First-principles data

crystal, symmetry, system, expt., method, remark, result
magnesium telluride (MgTe), P6_3/mmc, under 6 GPa, MgTe (P63mc) at ambient pressure: volume 33.00 Å³/atom (diffraction), LDA, -, atomic volume 27.2 Å^3/atom
SnSiO4, Cmmm, "+1% strain along [100], no Poisson relaxation", -, rigid-ion Morse (force field), -, "energy relative to the unstrained structure 1.452 meV atom⁻¹; uniaxial stress (+ tensile, − compressive) 4.564 GPa"
cubic perovskite cesium lead trichloride, -, biaxially strained by -1.6% in the (001) plane, -, HSE06@PBE, -, calculated min. direct gap 2.547 eV
Ca3GeS, Pnma, -, -, PBEsol, without LO-TO splitting, highest Γ-point phonon frequency 299 cm-1
HfMoN2, Imm2, -, -, PBE, -, cell parameter a 2.997 Å; lattice parameter b 11.58 Å; lattice constant c 5.087 Å; ρ_calc 11.38 g/cm3; average nearest-neighbour interatomic distance 2.210 Å; shortest N–neighbor distance in the first coordination shell 2.193 Å
Ga3Al2P3As2, R3m, +3% shear strain between [0001] and [1-100], -, GFN1-xTB (tight binding), -, energy relative to the unstrained structure 1.873 meV atom⁻¹; τ_shear 0.887 GPa
B4N3P, P-6m2, -, -, LDA, -, E_form -0.53 eV per atom
Au, Fm-3m, at 16 GPa, "Au (Fm-3m) at ambient pressure: volume 16.88 Å³/atom (293 K, diffraction)", MACE-MPA-0 (machine-learned potential), -, atomic volume 16.6 Å^3/atom
B12PbSn, P4/mmm, at 6 GPa, -, PBE, -, atomic volume 10.3 Å^3/atom
Co3Cu, I4/mmm, +0.8% biaxial strain in the (110) plane, -, PET-OMat-S (machine-learned potential), -, energy relative to the unstrained structure 1.453 meV atom⁻¹; average in-plane stress (tensile positive) 2.623 GPa
Tl3AsSe2S, Cm, -0.8% uniaxial strain parallel to [001], -, PET-OMAD-S (machine-learned potential), -, "energy relative to the unstrained structure 0.126 meV atom⁻¹; uniaxial stress (+ tensile, − compressive) -0.179 GPa"
CsCl-type iron monoaluminide, -, biaxially strained by +2% in the (110) plane, -, PBEsol, doubtful, εzz (z normal to the (110) plane) -1.077 %
Ga3InP4, R3m, -, -, MACE-MPA-0+D3(BJ) (machine-learned potential), -, E_form -0.33 eV per atom
Ge2Bi2SeTe4, Cm, -, -, r²SCAN, -, E_form -0.13 eV per atom
VSnS4, Cmmm, -, -, r²SCAN, doubtful: it includes the strain energy of another functional's geometry, E_form -0.59 eV per atom
Cd2SeTe, P3m1, "(0001)-plane biaxial strain: +3%, cell clamped out of plane", -, r²SCAN, without LO-TO splitting, highest Γ-point phonon frequency 161 cm-1
boron nitride (BN), -, sheet, -, HSE06, -, calculated band gap 5.64 eV
magnesium metagermanate (MgGeO3), I4/mcm, under 10 GPa, -, PBE, doubtful, directional harmonic mean hole mass ⟨1/mh*⟩⁻¹ 2.025 m_0
silver tetrathiophosphate (Ag3PS4), Pmn2_1, -, volume 21.32 Å³/atom (diffraction), PBEsol, -, atomic volume 20.7 Å^3/atom
Cs2NaCl3, P-3m1, -, -, PET-MAD-S 1.6 (machine-learned potential), without LO-TO splitting, highest Γ-point phonon frequency 183 cm-1
Pd4Se, P-42_1c, -, -, AM05, -, electronic density of states near the Fermi level (within about 0.2 eV) 0.472 states/eV per atom
TaBSn2, P3m1, -, -, r²SCAN, -, atomic volume 20.9 Å^3/atom
rocksalt tantalum mononitride, -, -, -, PBEsol, -, electronic density of states near the Fermi level (within about 0.2 eV) 0.410 states/eV per atom
chalcopyrite ZnGeAs2, I-42d, +1.5% uniaxial strain along [001], "unstrained ZnGeAs2 (I-42d): density 5.26 g/cm³ (298 K, pycnometry); unstrained ZnGeAs2 (chalcopyrite, I-42d): a = 5.671, c = 11.153 Å (298 K)", PBE, -, cell parameter a 5.728 Å; lattice constant c 11.54 Å; ρ_calc 5.051 g/cm3; average nearest-neighbour interatomic distance 2.486 Å; shortest As–neighbor distance in the first coordination shell 2.485 Å; maximum first-shell bond length around arsenic 2.487 Å